Computed values

According to r2SCAN meta-GGA, CePt3Be2 (P6/mmm) has a Vzz(Pt) of -20.1 ×10²¹ V/m² and a Pt-site field-gradient asymmetry parameter of 0.54.
According to r2SCAN meta-GGA, the 193Ir Mössbauer spectrum of CaIrInGa (Cmc21) has a quadrupole splitting (QS) at the Ir site of 1.48 mm/s, a Vzz(Ir) of 9.55 ×10²¹ V/m² and an Ir-site field-gradient asymmetry parameter of 0.17.
At the r2SCAN meta-GGA level, NiIrCu (Cmcm) shows an absolute value of the nuclear quadrupole coupling constant of iridium of 25.8 MHz, a maximum iridium nuclear quadrupole resonance (NQR) frequency of 13.6 MHz and a Cu-site field-gradient asymmetry parameter of 0.26.
According to r2SCAN with hybrid band edges, amorphous Dy1O0.91N0.39 on 4H-SiC (remark: a learned potential made the glass; 4f levels left out; this method missed its lab check) has a hole tunneling barrier of 0.306 eV.
According to r2SCAN meta-GGA, YCuAuGe2 (I-4m2) has a Vzz(Au) of -7.09 ×10²¹ V/m², an Au-site field-gradient asymmetry parameter of 0.00, an absolute value of the nuclear quadrupole coupling constant of gold of 93.8 MHz and a maximum gold nuclear quadrupole resonance (NQR) frequency of 46.9 MHz.
According to r2SCAN + SOC, Ta2Nb3Fe (Cmmm) has a magnetic anisotropy constant K of 1.82 MJ/m³ and a magnetic anisotropy energy (MAE) of 1.1 meV per magnetic atom.
At the r2SCAN meta-GGA level, Ta3O8 (Pmma) shows a Ranganathan–Ostoja-Starzewski anisotropy index of 2.0.
According to r2SCAN + SOC, CrMn2Zn (P4/mmm) has an orbital magnetic moment of chromium with spins along c of -0.015 μ_B, an orbital magnetic moment of manganese with spins along c of 0.007 μ_B, an orbital magnetic moment of zinc with spins along c of -0.003 μ_B, an orbital magnetic moment of chromium with spins along the a axis of -0.015 μ_B, an orbital magnetic moment of manganese with spins along the a axis of 0.008 μ_B and an orbital magnetic moment of zinc with spins along the a axis of -0.002 μ_B.
According to r2SCAN meta-GGA, CoNiPt2 (Pmmm) has a Vzz(Pt) of 8.41 ×10²¹ V/m² and a Pt-site field-gradient asymmetry parameter of 0.15.
According to r2SCAN meta-GGA, BaNi2Rh (R-3m) has a luminous transmittance of a 10 nm thick film of 26 %.
At the r2SCAN + SOC level, V2Mn2Co2GeSi (P-4m2) shows a magnetic anisotropy constant K of 0.011 MJ/m³ and a magnetic anisotropy energy (MAE) of 0.0011 meV per magnetic atom.
According to r2SCAN + SOC, Fe2Pd9Zn (P4/mmm) has a magnetic anisotropy constant K of -0.62 MJ/m³ and a magnetic anisotropy energy (MAE) of -0.33 meV per magnetic atom.
At the r2SCAN meta-GGA level, the 197Au Mössbauer resonance in NbPdAu (I4mm) shows a quadrupole splitting (QS) at the Au site of -0.30 mm/s, a Vzz(Au) of -2.86 ×10²¹ V/m² and an Au-site field-gradient asymmetry parameter of 0.00.
According to r2SCAN meta-GGA, CeNi2B2C (I4/mmm) has a position of the lowest plasmon resonance of 14.62 eV and a width of the photon-energy range with hyperbolic dispersion of 0.00 eV.
According to r2SCAN meta-GGA, CaH2P4O12 (P2_1/c) (T = 300 K) has a lattice thermal conductivity along the a axis of 2.0 W m-1 K-1, a κph ∥ b of 2.0 W m-1 K-1 and a lattice thermal conductivity along the c axis of 3.5 W m-1 K-1.
At the r2SCAN with HSE06 band edges level, nickel substituting for titanium (Ni_{Ti}) in rhombohedral BaTiO3 (R3m) (in the growth limit that most favours this defect) shows a defect formation energy ΔHD,q (q = +2, EF = EV) of 0.18 eV.
According to HSE06 + SOC, holes in Nb5Ga13 (Cmmm) has a maximum power factor per unit relaxation time (PF/τ) at 900 K of 14 ×10¹⁰ W/(m K² s).
According to r2SCAN with HSE06 band edges, Cl on O's site in Ca3Ti2O7 (Cmc21) (site 8b at 0.2 0.19 0.52, in the growth that favours it most) (remark: further charges may be stable) has a defect formation energy ΔHD,q (q = 0, EF = EV) of 1.21 eV.
At the r2SCAN+U level, Hg-1223 (Ba2Ca2Cu3HgO8) shows a Vzz(Hg) of -79.1 ×10²¹ V/m², a Hg-site field-gradient asymmetry parameter of 0.00, an absolute value of the nuclear quadrupole coupling constant of mercury of 740 MHz and a maximum mercury nuclear quadrupole resonance (NQR) frequency of 370 MHz.
At the r2SCAN meta-GGA level, Hf3AuC (Cmcm) shows a Vzz(Au) of 32.5 ×10²¹ V/m², an Au-site field-gradient asymmetry parameter of 0.58, an absolute value of the nuclear quadrupole coupling constant of gold of 429 MHz, a maximum gold nuclear quadrupole resonance (NQR) frequency of 227 MHz and a C-site field-gradient asymmetry parameter of 0.59.
According to GW (G₀W₀@r2SCAN), La2O2Te (I4/mmm) has a calculated band gap Eg of 3.2 eV.
According to r2SCAN meta-GGA, the 193Ir Mössbauer resonance in IrPTe (Pbca) has a quadrupole splitting (QS) at the Ir site of -1.49 mm/s, a Vzz(Ir) of -8.53 ×10²¹ V/m² and an Ir-site field-gradient asymmetry parameter of 0.93.
At the r2SCAN + SOC level, LaCo2Ru (R-3m) shows an orbital magnetic moment of ruthenium with spins along the a axis of 0.030 μ_B.
According to r2SCAN+rVV10, PuCl2F (R3m) has a conduction-band effective mass parallel to the ab plane of 33 m_0.
According to r2SCAN + SOC, W2Co3Rh3 (Amm2) has a magnetic anisotropy constant K of 0.51 MJ/m³ and a magnetic anisotropy energy (MAE) of 0.11 meV per magnetic atom.
At the r2SCAN meta-GGA level, LaNiIO6 (P312) shows a square root of the per-axis mean-square displacement (MSD) of La at 298 K of 0.079 angstrom, a square root of the per-axis mean-square displacement (MSD) of Ni at 298 K of 0.075 angstrom, a square root of the per-axis mean-square displacement (MSD) of I at 298 K of 0.063 angstrom and a square root of the per-axis mean-square displacement (MSD) of O at 298 K of 0.092 angstrom.
At the G0W0 and the Wannier-Mott model, for the lowest exciton, which may be dark or indirect level, Cu3SbSe3 (Pnma) (r2SCAN-optimized structure) (remark: estimated for the indirect exciton, with the direct one at 1.40 eV, and with the binding by the Wannier–Mott model) shows a calculated optical bandgap of 1.26 eV. As measured, it has an optical gap of 0.95 eV (roughly, from a Tauc plot for an indirect gap, at room temperature, by optical absorption, on a powder).
At the r2SCAN+rVV10 level, Ba2IrN (I-42d) shows an absolute value of the nuclear quadrupole coupling constant of iridium of 1119 MHz and a maximum iridium nuclear quadrupole resonance (NQR) frequency of 560 MHz.
According to r2SCAN meta-GGA, AgCuAl2S4 (I-42m) has an ordinary refractive index of 2.349 and a nc of 2.441.
According to r2SCAN + SOC, Ba2CoPdN (P4/mmm) has a magnetic anisotropy constant K of -0.48 MJ/m³ and a magnetic anisotropy energy (MAE) of -0.35 meV per magnetic atom.
At the r2SCAN with HSE06 band edges level, phosphorus substituting for hafnium (P_{Hf}) in monoclinic HfO2 (P2_1/c) (in the growth limit that most favours this defect) shows a defect formation energy ΔHD,q (q = +1, EF = EV) of -0.13 eV, a defect formation energy ΔHD,q (q = 0, EF = EV) of 3.37 eV and a defect formation energy ΔHD,q (q = -1, EF = EV) of 6.08 eV.
According to r2SCAN meta-GGA, amorphous Ba0.7Ta0.3O1.45 on Si3Ge (remark: a learned potential made the glass; this method failed its lab check) has a gate dielectric density of 5.620 g cm⁻³ and a high-frequency dielectric constant of the insulator of 3.213.